Computed values

Within PBEsol, cubic Co4YNaO8 [F-43m, cubic] (-1% biaxial strain in the (001) plane) is found to have an energy relative to the unstrained cell of 0.574 meV/atom and a mean in-plane stress, positive in tension of -0.815 GPa.

triclinic C20H14N2 [P-1, triclinic] (at 1 GPa) was studied in rVV10, where its volume equals 8.5 Å³ per atom. Experimentally, C20H14N2 (P-1) at ambient pressure has a volume of 9.23 Å³/atom (293 K, diffraction).

orthorhombic Cu2BaSe2 [Pnma, orthorhombic] (+1.5% biaxial strain in the (001) plane) was studied in evGW@r2SCAN, where its calculated band gap equals 1.36 eV. In experiments on unstrained Cu2BaSe2 (Pnma), the band gap is 1.63 eV (diffuse reflectance).

Within r2SCAN, orthorhombic Ni2Pt3Fe [Cmmm, orthorhombic] is found to have a net magnetic moment of 1.06 μB per atom.

Within LDA, rhombohedral Mo6Ti7 [R-3m, rhombohedral] (+1.5% biaxial strain in the (0001) plane) is found to have a density of states within about 0.4 eV of the Fermi level of 1.158 states/eV per atom.

Within MACE-MPA-0 (machine-learned potential), cubic Ir2Si [Fm-3m, cubic] is found to have a shear modulus (Hill average) of 93.70 GPa, a Young's modulus (Hill average) of 247.1 GPa, an elastic constant C11 of 444.2 GPa, an elastic constant C12 of 117.8 GPa, an elastic constant C44 of 63.49 GPa and a Poisson's ratio (Hill average) of 0.318.

Within PBEsol, cubic Al4MgCa [F-43m, cubic] is found to have a Poisson's ratio (Hill average) of 0.312, a longitudinal speed of sound in a polycrystal of 6.326 km/s, a transverse speed of sound in a polycrystal of 3.309 km/s and an elastic Debye temperature of 407.2 K.

Within r2SCAN+D3(BJ)-ATM, Ta2MoWSi2C6 [Cm] (+2.4% biaxial strain in the (001) plane) is found to have a density of states within about 0.4 eV of the Fermi level of 0.387 states/eV per atom, an energy relative to the unstrained cell of 16.18 meV/atom and a mean in-plane stress, positive in tension of 8.565 GPa.

Co2Pd2Cu [I4mm] was studied in r2SCAN+SOC, where its net magnetic moment equals 0.81 μB per atom.

orthorhombic Y2S2Te [Immm, orthorhombic] was studied in PET-OMat-S (machine-learned potential), where its volume equals 30.4 Å³ per atom.

Within MACE-MPA-0 (machine-learned potential), Nb5W4 [I4/mmm] is found to have a formation energy of -0.05 eV per atom.

Within PET-MAD-S 1.6 (machine-learned potential), BeHg3S4 [P-43m] is found to have a volume of 22.5 Å³ per atom.

Within LDA, monoclinic NbZrSe4 [P2/m, monoclinic] is found to have a calculated band gap of 0.00 eV.

monoclinic CdAg2SiS3Te [Cm, monoclinic] was studied in r2SCAN, where its volume equals 24.2 Å³ per atom.

Within r2SCAN, trigonal SrTeWO6 [P3, trigonal] (on the lattice of BaTeWO6) is found to have a shear modulus (Hill average) of 22.35 GPa, a Young's modulus (Hill average) of 57.01 GPa, an elastic constant C11 of 104.7 GPa, an elastic constant C12 of 54.49 GPa and an elastic constant C13 of 17.65 GPa.

Within vdW-DF3-opt2, Ta2Mo9 [C2/m] (remark: doubtful: it includes the strain energy of another functional's geometry) is found to have a formation energy of -0.10 eV per atom.

orthorhombic Au2TlKI4 [I222, orthorhombic] was studied in MN12-SX, where its calculated smallest direct gap equals 3.368 eV.

Within r2SCAN, orthorhombic Sn2PbSe3 [Immm, orthorhombic] is found to have a longest distance from Se to its first shell of neighbours of 3.082 Å.

Within vdW-DF2, body-centered cubic elemental tin (at 1.5 GPa) is found to have a calculated band gap of 0.00 eV. When Sn (α (gray tin)) at ambient pressure is measured, the band gap is 0.0 eV.

Within GAM, orthorhombic FeCrH [Pmma, orthorhombic] (+0.75% biaxial strain in the (100) plane) is found to have a calculated band gap of 0.00 eV.

Within MACE-MPA-0 (machine-learned potential), tetragonal Pd2CoMo [P4/mmm, tetragonal] is found to have a volume of 14.1 Å³ per atom.

Within r2SCAN, monoclinic Bi3In3Te5Se [Cm, monoclinic] is found to have an elastic Debye temperature of 128.6 K.

orthorhombic FeAgCo4 [Pmm2, orthorhombic] was studied in EAM (force field), where its shear modulus (Hill average) equals 41.11 GPa, its Young's modulus (Hill average) equals 112.7 GPa, its Poisson's ratio (Hill average) equals 0.371, its longitudinal speed of sound in a polycrystal equals 4.740 km/s, its transverse speed of sound in a polycrystal equals 2.145 km/s and its elastic Debye temperature equals 311.3 K.

rhombohedral Pb2CGe [R3m, rhombohedral] was studied in PBEsol, where its density of states within about 0.2 eV of the Fermi level equals 0.252 states/eV per atom and its mean Fermi velocity equals 5.687 10⁵ m/s.

Within PBEsol, orthorhombic NbCsRb2O4 [Ama2, orthorhombic] is found to have a density of 3.856 g/cm³, a mean distance to the nearest neighbour of 2.206 Å, a lattice constant a of 8.316 Å, a lattice constant b of 8.340 Å and a lattice constant c of 11.44 Å.

Within HSE06, rhombohedral Al4PtIr3 [R-3m, rhombohedral] is found to have a calculated band gap of 0.00 eV.

cubic Os2Sc [Fd-3m, cubic] was studied in PBEsol+SOC, where its density of states within about 0.2 eV of the Fermi level equals 0.898 states/eV per atom.

orthorhombic AlTiS3 [Pnma, orthorhombic] was studied in SevenNet-0 (machine-learned potential) (remark: without LO-TO splitting), where its highest zone-center phonon frequency equals 403 cm⁻¹.

triclinic RhIr2Te8 [P-1, triclinic] was studied in PBEsol, where its volume equals 23.9 Å³ per atom.

HfZr2S3Se3 [R3] was studied in r2SCAN+rVV10, where its calculated smallest direct gap equals 1.538 eV.

tetragonal PdCo2Fe [P4/mmm, tetragonal] was studied in vdW-DF-cx, where its net magnetic moment equals 1.60 μB per atom.

tetragonal BaTiO3 [P4mm] was studied in AK13, where its calculated smallest direct gap equals 2.623 eV. Measurements on it find a smallest direct gap of 3.05 eV (tetragonal, single crystal, 298 K, from k^2 extrapolation, optical absorption edge).